RbAg2FeV2O8 (P-3): theory against experiment

Curie-Weiss temperature. Calculations give -8.1 K with r2SCAN+U. In the lab it is -20 K (roughly, from the magnetic susceptibility, on a powder).